DFT results

DFT-r2SCAN run on GaGd3O (Pm-3m, no. 221) finished: K0 = 86 GPa
r2SCAN+rVV10 run on hexagonal barium zirconium selenide (P6_3/mmc, no. 194) finished: average volume per atom = 28 Å3/atom
DFT-r2SCAN run on AlHf3N (Cmcm, no. 63), (130) face finished: WF = 3.9 eV
Boltzmann equation in r2SCAN+rVV10, with Si's mass set to 72.6 run on InSiS3 (P-31m, no. 162), temperature: 300, mass of: Si, mass: 72.6 finished: wave-like tunneling fraction of the lattice thermal conductivity at 300 K from the Boltzmann transport equation in r2SCAN with the mass of one element altered = 2.79 %, relative weight of four-phonon processes in the scattering of heat-conducting phonons at 300 K after changing the mass of one atomic species (r2SCAN Boltzmann transport) = 6.3 %, phonon MFP at 50% κL accumulation at 300 K from the r2SCAN BTE with the atomic mass of one element modified = 74.4 nm, a-axis lattice thermal conductivity κ_lat at 300 K with mass substitution on one element (r2SCAN, phonon BTE) = 7.56 W/m·K, phonon thermal conductivity along the b axis at T = 300 K from r²SCAN Boltzmann transport calculations with the mass of one atomic species modified = 7.56 W/m·K, r²SCAN Boltzmann transport lattice thermal conductivity κ_lat along c at 300 K with an artificial mass for one element = 1.90 W/m·K
DFT-r2SCAN run on Cu4CaP2 (R-3m, no. 166), (10-14) face finished: WF = 3.8 eV
DFT-r2SCAN run on Zr3Sb (I-4) finished: formation energy = -0.6 eV atom⁻¹
Boltzmann equation in r2SCAN+U run on NiCu2O3 (Pmmn, no. 59) finished: off-diagonal share of the phonon thermal conductivity at 300 K in an r2SCAN+U BTE calculation = 1.78 %, r2SCAN+U BTE mode-averaged phonon linewidth normalized by frequency at 300 K = 1.53 %
DFT-r2SCAN run on AlAu2Sc (Fm-3m, no. 225) finished: computed band-gap energy = 0.0 eV; vs observed: band gap = 0 eV (a metal, no gap)
DFT-r2SCAN run on Cr2ThB6 (Immm, no. 71) finished: average volume per atom = 9 Å3/atom; vs observed: volume = 9.67 Å³/atom (diffraction)
DFT-r2SCAN run on CaTa2O6 (calcium metatantalate) (Pnma, no. 62) finished: shear elastic modulus = 85 GPa, E = 213 GPa
DFT-r2SCAN run on K2GeF6 (P-3m1), (0001) surface finished: E_vac − E_VBM = 8.3 eV
ensemble Monte Carlo (on r2SCAN's valleys corrected by HSE06) run on Zn2MgSe3 (Cc, no. 9) finished: electron velocity roll-off from the peak field Ep to 2E_p = 34 %, peak electron drift velocity = 1.80 10⁷ cm/s, applied field needed to bring electrons to 90% of their highest drift velocity = 36 kV/cm, Monte Carlo electron mobility along the field = 570 cm²/Vs, field E_peak of maximum electron drift velocity = 46 kV/cm, average carrier energy for electrons under a 100 kV/cm applied field = 1.025 eV
DFT-r2SCAN run on TlMgCa (P-62m, no. 189) finished: average volume per atom = 27 Å3/atom
r2SCAN+rVV10 run on In4BaTe7 (Pc, no. 7) finished: formation energy = -0.7 eV atom⁻¹
r2SCAN+rVV10 run on BiO2 (dibismuth tetroxide) (C2/c, no. 15) finished: formation energy = -1.2 eV atom⁻¹
DFT-HSE06 run on Rb2SiS3 (C2/m) finished: HSE06 BTE lattice thermal conductivity κL in the best-conducting direction at 300 K = 0.53 W/m·K
DFT-HSE06 run on Pb2K2O3 (I2_13, no. 199) finished: computed band-gap energy = 2.3 eV
DFT-r2SCAN run on V10In6C (P-31m) finished: density ρ = 7.00 g/cm^3, signed distance to the hull of all other phases (positive above) = 200 meV per atom, energy of cohesion = 4.00 eV atom⁻¹, density of states at the Fermi level = 0.64 per eV per atom
DFT-r2SCAN run on Bi2Ba4O (I4mm, no. 107) finished: average volume per atom = 38 Å3/atom
r2SCAN+rVV10 run on CdMg2Te3 (Cc, no. 9) finished: lattice contribution to the thermal conductivity along a at 300 K (Boltzmann transport, r2SCAN functional) = 4.76 W/m·K, κph(300 K) parallel to b from the Peierls–Boltzmann equation at the r²SCAN level = 4.12 W/m·K, lattice thermal conductivity along the c axis at 300 K (BTE, r2SCAN) = 4.76 W/m·K, Λ50 at 300 K (phonon BTE, r2SCAN) = 155.1 nm, average LTC at 300 K excluding isotope scattering, from r2SCAN Boltzmann transport calculations = 4.54 W/m·K, proportion of heat-carrying phonon scattering due to four-phonon interactions in an r2SCAN BTE calculation at 300 K = 18.0 %
DFT-r2SCAN run on Sc3As2Se (Pmmn, no. 59), spin-orbit: if heavy finished: r2SCAN resistivity of a square wire of width 8 nm at 300 K, including any spin-orbit correction = 35.9 micro-ohm cm
DFT-r2SCAN run on SrLaO2(O2) (Cm) finished: density ρ = 4.85 g/cm^3, signed distance to the hull of all other phases (positive above) = 90 meV per atom, energy of cohesion = 5.38 eV atom⁻¹
r2SCAN+D4 run on MoSeS (R3m), (01-18) surface (remark: may be polar) finished: γ_surf = 0.9 J m⁻²
DFT-r2SCAN run on Cu2BaGeS4 (P3_121, no. 152) finished: lattice contribution to the thermal conductivity along a at 300 K (Boltzmann transport, r2SCAN functional) = 1.84 W/m·K, κph(300 K) parallel to b from the Peierls–Boltzmann equation at the r²SCAN level = 1.84 W/m·K, lattice thermal conductivity along the c axis at 300 K (BTE, r2SCAN) = 1.71 W/m·K, Λ50 at 300 K (phonon BTE, r2SCAN) = 58.0 nm, average LTC at 300 K excluding isotope scattering, from r2SCAN Boltzmann transport calculations = 1.80 W/m·K, proportion of heat-carrying phonon scattering due to four-phonon interactions in an r2SCAN BTE calculation at 300 K = 8.0 %
r2SCAN with independent particles and r2SCANh's gap run on ordered AlSb0.5P0.5 (I-42d, no. 122), gap: own, wavelength: 589, thickness: 500 finished: spread in the absorption edge across light polarizations = 0.03 eV, α(589 nm) = 0.00 per μm, theoretical maximum solar cell efficiency for a film 500 nm thick = 3.5 %, ε∞ (IPA) = 8.60
DFT-r2SCAN run on InGa3O6 (Cm), (40-1) surface finished: γ_surf = 1.0 J m⁻²
DD-RSH-CAM with spin-orbit coupling run on HfSiO4 (hafnium(IV) silicate) (I4_1/amd, no. 141) finished: computed DD-RSH-CAM minimum direct gap minus fundamental gap = 0.41 eV
r2SCAN+rVV10 run on Sr2TeBr2 (R-3m, no. 166) finished: average volume per atom = 37 Å3/atom
r2SCAN+rVV10 run on HfAs2 (hafnium diarsenide) (Pnma, no. 62) finished: largest principal value of the plasma frequency tensor = 1.88 eV
r2SCAN+rVV10 run on Ga3CuAs2Te2 (C2, no. 5) finished: magnetization M = 0.0 μB per atom
DFT-r2SCAN run on NbBa2S4 (I4/mmm, no. 139) finished: K0 = 65 GPa
r2SCAN+rVV10 run on InSbS4 (P2/m, no. 10) finished: density ρ = 4.38 g/cm^3, signed distance to the hull of all other phases (positive above) = 66 meV per atom, energy of cohesion = 3.36 eV atom⁻¹